Calculated properties

According to PBE, the (11-20) Al2AsBi surface (R3m, no. 160) (4.3 Å thick film) has a specific surface energy of 0.36 J m-2.
According to HSE06@PBE, neutral antisite Mo on the W sublattice (Mo_W) in WMoO6 (P4/n, no. 85) (cell size N_atoms = 32) has a theoretical width of the largest electronic gap close to E_F of 2.354 eV and a theoretical occupied-unoccupied gap of 2.354 eV.
At the LDA level, a Ge-for-Sn substitution (Ge_Sn) (next to 5 S and 1 Se) in a sheet of Sn2S3Se (on 1 of 12 sublattice sites) shows a valence band maximum below the vacuum level of 6.19 eV.
At the vdW-DF2 level, a sheet of Ga2TeSe (R3m, no. 160) (number of layers: 1) (remark: doubtful: it includes the strain energy of another functional's geometry) shows an E_f of -0.36 eV per atom.
According to rev-vdW-DF2, a neutral Pd-on-Ta antisite in Ta2PdSe6 (C2/m) (27-atom cell) has an average nearest-neighbor outward relaxation at the defect site of 0.051 angstrom and a largest host-atom relaxation distance of 0.196 angstrom.
According to r2SCAN, NaLi3F4 (Pm-3m, no. 221) has an average electronic part of the relative permittivity of 1.930, a polarization-averaged long-wavelength refractive index of 1.389 and an extraordinary minus ordinary refractive index of 0.000.
At the r2SCAN level, Ta2NbW3C5 (P1, no. 1) shows an average distance between Ta and its 5 nearest neighbours of 2.189 angstrom.
At the PBEsol level, the (11-20) InGa2As2Bi surface (P3m1, no. 156) (6.4 Å thick film) shows an EA of 4.37 eV.
According to r2SCAN, CuSn4 (Ccce) has an E_f of 0.13 eV per atom.
According to r2SCAN+rVV10, a neutral vacant Co site (Va_Co) in half-Heusler TiCoSb (24-atom simulation cell, with respect to the elemental phases) has an E_form of 2.16 eV.
At the MACE-MPA-0 (machine-learned potential) level, Cd3MgZn2O6 (P31m) shows a volume per atom of 14.6 Å^3/atom.
According to PET-MAD-S 1.6 (machine-learned potential), Al3In2As3Sb2 (Cm) has an isotropic aggregate V_P of 4.471 km/s, a polycrystalline shear wave velocity of 2.465 km/s and a Debye temperature Θ_D from the average sound velocity of 270.5 K.
At the r2SCAN level, the (001) B20 MnSi surface (P2_13, no. 198) (6.7 Å thick film) shows an electronic density of states near the Fermi level (within about 0.2 eV) of 0.541 states/eV per atom, an electron spin polarization in an energy window around E_F of -1.93 % and a largest single-site spin moment (m_max) of 3.228 μB.
According to Stillinger-Weber (force field), Cd5S2SeTe2 (R3m, no. 160) has a lowest optical phonon frequency at Γ (imaginary shown as negative) of 36.31 1/cm.
According to vdW-DF-C09, WHfO4 (Cmmm, no. 65) (remark: doubtful) has an electronic density of states near the Fermi level (within about 0.4 eV) of 0.626 states/eV per atom.
According to PET-OMat-S (machine-learned potential), Hf2ZrCN2 (P-3m1, no. 164) has a B_0 of 240 GPa.
According to HSE06@PBE, a (0001)-oriented surface of low quartz (SiO2) (5.5 Å thick film) has an EA of 4.21 eV. As measured, SiO2 (amorphous) has an electron affinity of 0.9 eV (298 K).
According to PBE, the (100) Ga6P3Sb2As surface (C2, no. 5) (12.3 Å thick film) has a theoretical band gap of 0.84 eV.
According to PBE, orthorhombic WP2 has a theoretical band gap of 0.00 eV. As measured, WP2 (Cmc21) has a band gap of 0 eV (a metal, no gap).
According to r2SCAN, PtSeTe (P3m1, no. 156) has an electronic density of states near the Fermi level (within about 0.2 eV) of 0.283 states/eV per atom and an average Fermi velocity of 5.371 10⁵ m/s.
At the SevenNet-l3i5 (machine-learned potential) level, Ag2Sb2TeSe3 (I4/mmm) shows a maximum zone-centre phonon frequency ω_max of the modelled cell of 122.2 1/cm.
At the PBEsol level, the (110) surface of Li2ScAg2 (C2/m) (3.5 Å film) shows a specific surface energy of 1.04 J m-2.
At the GFN1-xTB (tight binding) level, a P-for-Si substitution (P_Si) (site 7 of 7) in GeSi7 (Pm, no. 6) (on 1 of 28 sublattice sites) shows a theoretical width of the largest electronic gap close to E_F of 0.330 eV and a theoretical occupied-unoccupied gap of 0.000 eV.
At the PBEsol level, Hg2Zn3S5 (R3m, no. 160) shows a volume per atom of 21.5 Å^3/atom.
At the HSE06+D3(BJ) level, InGa2AlAs4 (R3m, no. 160) shows a theoretical width of the largest electronic gap close to E_F of 0.828 eV and a theoretical occupied-unoccupied gap of 0.828 eV.
At the LDA level, Sc2InN3 (I4/mmm, no. 139) shows a theoretical min. direct gap of 0.408 eV.
According to r2SCAN, a Rb-for-Ba substitution (Rb_Ba) in BaPtSi3 (I4mm, no. 107) (on 1 of 5 sublattice sites) has a substitution energy of 2.30 eV.
At the SCAN level, the (100) BaH2 surface (Pnma, no. 62) (13.3 Å thick film) (remark: doubtful: it includes the strain energy of another functional's geometry) shows a specific surface energy of 0.44 J m-2.
At the PBE level, In2GaPAs2 (P3m1) shows a lattice parameter a of 4.219 angstrom, a c of 10.35 angstrom, a mass density of 4.996 g/cm^3, an average nearest-neighbor distance ⟨d_NN⟩ of 2.529 angstrom and a minimum interatomic distance of 2.390 angstrom.
According to HSE06@PBE, a Sr-for-Ba substitution (Sr_Ba) in BaPt2S3 (P4_12_12, no. 92) (on 1 of 4 sublattice sites) has a theoretical width of the largest electronic gap close to E_F of 2.009 eV and a theoretical occupied-unoccupied gap of 2.009 eV.
At the r2SCAN+D4 level, a sheet of Sb4SSe2Te3 (Cm, no. 8) (3 layers thick) (remark: doubtful) shows a valence band maximum below the vacuum level of 5.18 eV.
At the RPBE level, the (110) HfZrCN surface (P4/mmm, no. 123) (9.2 Å thick film) shows an electronic density of states near the Fermi level (within about 0.2 eV) of 0.200 states/eV per atom.